Zn<sub>3</sub>Cd<sub>2</sub>MgO<sub>6</sub> (Pm) / r²SCAN+D3(BJ) / calculated maximum gap around the Fermi energy 0.793 eV / calculated E<sub>LUMO</sub> − E<sub>HOMO</sub> 0.793 eV
Hg<sub>4</sub>CdSSe<sub>4</sub> (Imm2) / SCAN0 / calculated maximum gap around the Fermi energy 0.595 eV / calculated E<sub>LUMO</sub> − E<sub>HOMO</sub> 0.595 eV
Mg<sub>3</sub>GeSi<sub>4</sub>N<sub>8</sub> (C2), neutral Mg<sub>Si</sub> (site 2 of 3), 32 atoms per supercell / B1WC / calculated maximum gap around the Fermi energy 1.747 eV / calculated E<sub>LUMO</sub> − E<sub>HOMO</sub> 1.747 eV
Sr<sub>2</sub>SiCN<sub>4</sub> (C2/m), B<sub>Si</sub>, 1 out of 4 / DFT-HSE06 (remark: doubtful) / calculated maximum gap around the Fermi energy 1.461 eV
GaBAs2 (P3m1) / DFT-HSE06 / calculated maximum gap around the Fermi energy 0.950 eV / calculated E<sub>LUMO</sub> − E<sub>HOMO</sub> 0.950 eV
Zr2NiS4 (Cm), neutral Zr-on-Ni antisite, 35-atom cell / DFT-HSE06 / calculated maximum gap around the Fermi energy 0.310 eV / calculated E<sub>LUMO</sub> − E<sub>HOMO</sub> 0.176 eV
Bi<sub>2</sub>PdSrO<sub>6</sub> (R3), Cu<sub>Pd</sub>, 1 out of 4 / DFT-HSE06 (remark: doubtful) / calculated maximum gap around the Fermi energy 0.998 eV
K<sub>3</sub>GeSe<sub>3</sub> (C2/m) / DFT-PBEsol / calculated maximum gap around the Fermi energy 1.876 eV / calculated E<sub>LUMO</sub> − E<sub>HOMO</sub> 1.876 eV
RbFeS2 (Immm) / DFT-HSE06 / calculated maximum gap around the Fermi energy 2.470 eV / calculated E<sub>LUMO</sub> − E<sub>HOMO</sub> 2.470 eV / largest atomic spin magnetic moment 3.630 μB; vs observed: RbFeS2 (C2/c): ordered moment = 1.83 μB (for Fe, ordered moment quoted from Bronger and co-workers)
Zn<sub>3</sub>Hg<sub>2</sub>S<sub>5</sub> (Cm), Al<sub>Zn</sub> (site 3 of 3), 1 out of 9 / MVS / calculated maximum gap around the Fermi energy 1.842 eV / calculated E<sub>LUMO</sub> − E<sub>HOMO</sub> 0.000 eV
Ba<sub>2</sub>GeTe<sub>2</sub>F<sub>2</sub> (P-4m2) / DFT-r2SCAN / calculated maximum gap around the Fermi energy 0.864 eV / calculated E<sub>LUMO</sub> − E<sub>HOMO</sub> 0.864 eV
Al<sub>4</sub>GaP<sub>2</sub>Sb<sub>3</sub> (Cm) / SCAN0 / calculated maximum gap around the Fermi energy 2.142 eV / calculated E<sub>LUMO</sub> − E<sub>HOMO</sub> 2.142 eV
Mo<sub>2</sub>LaRbO<sub>8</sub> (P4/nnc) / r²SCAN+D3(BJ)-ATM / calculated maximum gap around the Fermi energy 4.213 eV / calculated E<sub>LUMO</sub> − E<sub>HOMO</sub> 4.213 eV
CuPS<sub>3</sub> (P4<sub>2</sub>/mnm) / MS0 / calculated maximum gap around the Fermi energy 1.545 eV / calculated E<sub>LUMO</sub> − E<sub>HOMO</sub> 1.545 eV; vs observed: band gap = 2.2 eV (298 K, UV-vis diffuse reflectance)
Ca<sub>3</sub>SbBr<sub>3</sub> (Pm-3m), Si<sub>Sb</sub>, 1 out of 4 / SCAN0 / calculated maximum gap around the Fermi energy 2.473 eV / calculated E<sub>LUMO</sub> − E<sub>HOMO</sub> 0.000 eV
Sn<sub>2</sub>Sr<sub>3</sub>O<sub>7</sub> (Cmcm), Mn<sub>Sn</sub>, 1 out of 8 / SOGGA11-X / calculated maximum gap around the Fermi energy 5.508 eV / calculated E<sub>LUMO</sub> − E<sub>HOMO</sub> 5.508 eV / net spin magnetic moment per cell 3 μB / largest atomic spin magnetic moment 3.078 μB
Na2MgAlF7 (Imma), O substituting for F (next to 1 Al), 1 in 28 / DFT-HSE06 / calculated maximum gap around the Fermi energy 3.728 eV / calculated E<sub>LUMO</sub> − E<sub>HOMO</sub> 3.728 eV / net spin magnetic moment per cell 1 μB / largest atomic spin magnetic moment 0.817 μB
cubic cadmium monosulfide (F-43m), Se<sub>S</sub>, 1 out of 16 / DFT (LDA) / calculated maximum gap around the Fermi energy 1.090 eV / calculated E<sub>LUMO</sub> − E<sub>HOMO</sub> 1.090 eV; vs observed: undoped CdS (sphalerite, F-43m): band gap = 2.42 eV (298 K)
wurtz-stannite GaCd<sub>2</sub>AgS<sub>4</sub>, Al<sub>Cd</sub>, 1 out of 8 / SOGGA / calculated maximum gap around the Fermi energy 1.081 eV / calculated E<sub>LUMO</sub> − E<sub>HOMO</sub> 0.000 eV; vs observed: undoped GaCd2AgS4 (orthorhombic, Pmn21): optical gap = 2.15 eV (300 K)
LiH<sub>3</sub>Se<sub>2</sub>O<sub>6</sub> (P1), neutral Se<sub>i</sub>, 72 atoms per supercell / optB88-vdW / calculated maximum gap around the Fermi energy 3.016 eV / calculated E<sub>LUMO</sub> − E<sub>HOMO</sub> 3.016 eV; vs observed: undoped LiH3Se2O6 (Pc): optical gap = 4.9 eV (single crystal, 293 K, optical absorption edge)
CdAgLaP<sub>2</sub> (P3m1), Co<sub>Ag</sub>, 1 out of 9 / DFT-HSE06 / calculated maximum gap around the Fermi energy 1.102 eV / calculated E<sub>LUMO</sub> − E<sub>HOMO</sub> 1.102 eV / net spin magnetic moment per cell 2 μB / largest atomic spin magnetic moment 1.962 μB
Pb3TiO5 (P21), Li substituting for Pb (site 2 of 3), 1 in 12 / DFT-r2SCAN / calculated maximum gap around the Fermi energy 2.783 eV / calculated E<sub>LUMO</sub> − E<sub>HOMO</sub> 0.356 eV
Sn<sub>2</sub>Hf<sub>2</sub>S<sub>3</sub>Se<sub>5</sub> (P3m1), neutral V<sub>Hf</sub> (next to 6 Se), 36 atoms per supercell / CAM-B3LYP (remark: doubtful: the moment doesn't fit the electron count, so bands are partly filled on this k-mesh) / calculated maximum gap around the Fermi energy 0.740 eV / calculated E<sub>LUMO</sub> − E<sub>HOMO</sub> 0.000 eV / net spin magnetic moment per cell 1.5 μB / largest atomic spin magnetic moment 0.254 μB
Al<sub>3</sub>Ga<sub>5</sub>Sb<sub>8</sub> (Pm), B<sub>Al</sub> (site 2 of 2), 1 out of 6 / DFT-HSE06 / calculated maximum gap around the Fermi energy 0.952 eV / calculated E<sub>LUMO</sub> − E<sub>HOMO</sub> 0.952 eV